compound & symmetry & case & expt. & functional & atomic volume [Å³ per atom] \\
\hline
HgCdSeTe & Pm & - & - & Stillinger-Weber (force field) & 30.8 \\
gamma-CuI & F-43m & -1.5% biaxial strain in the (111) plane & unstrained CuI (F-43m): volume = 27.74 Å³/atom (diffraction) & PBEsol+D3 & 25.1 \\